Calculated properties

According to GGA-PBEsol, trigonal GaBPSb in P3m1 ((0001) biaxial strain, ε = +3%) has a strain normal to the (0001) plane of -0.606 %.
At the GGA-PBEsol level, beta-tin (+2% biaxial (001) strain at constant perpendicular cell length) shows a resistivity times mean free path, ρλ (in the basal plane) of 7.767 10⁻¹⁶ Ω m², a resistivity times mean free path, ρλ (along c) of 9.568 10⁻¹⁶ Ω m² and a mean in-plane stress, positive in tension of 2.445 GPa.
At the GGA-PBEsol level, niggliite (PtSn) (under 4 GPa pressure) shows an elastic Debye temperature of 238.4 K.
At the DFT-LDA level, defect chalcopyrite mercury thiogallate shows a hole mass (harmonic mean over directions) of 0.349 m_e.
According to GGA-PBEsol, hcp yttrium has a bulk modulus of 42 GPa. In experiments on it, the bulk modulus is 41.2 GPa (CRC Handbook value).
According to GGA-PBEsol, MgAgAs-type LuPtSb has a bulk modulus of 116 GPa.
At the MACE-MPA-0 (machine-learned potential) level, orthorhombic InGaNAs in Pmm2 (remark: doubtful: it relaxed to a cell whose proportions differ from the given one's by over 8%) shows a shear modulus (Hill average) of 21.67 GPa, a Young's modulus (Hill average) of 59.31 GPa, a Poisson's ratio (Hill average) of 0.369, a Vickers hardness (empirical estimate) of 3.272 GPa, a longitudinal speed of sound in a polycrystal of 4.175 km/s and a transverse speed of sound in a polycrystal of 1.904 km/s.
At the GGA-PBEsol level, rhombohedral NaP3 in R-3m shows a calculated smallest direct gap of 0.766 eV.
At the PET-MAD-S 1.6 (machine-learned potential) level, TaVC in P3m1 shows an energy of formation of -0.61 eV/atom.
According to rSCAN, β-sodium azide (remark: doubtful: it includes the strain energy of another functional's geometry) has an energy of formation of -0.13 eV/atom. Experiment gives it a formation enthalpy of 21.71 kJ/mol (298 K).
According to SevenNet-0 (machine-learned potential), wurtzite boron phosphide ((11-20) biaxial strain, ε = -3.6%) has an energy relative to the unstrained cell of 25.87 meV/atom and a mean in-plane stress, positive in tension of -9.924 GPa.
According to HSE, wurtzite ZnS in P63mc has a calculated smallest direct gap of 3.560 eV. Experiment gives it a band gap of 3.91 eV (2H, 2 K, gap at Gamma).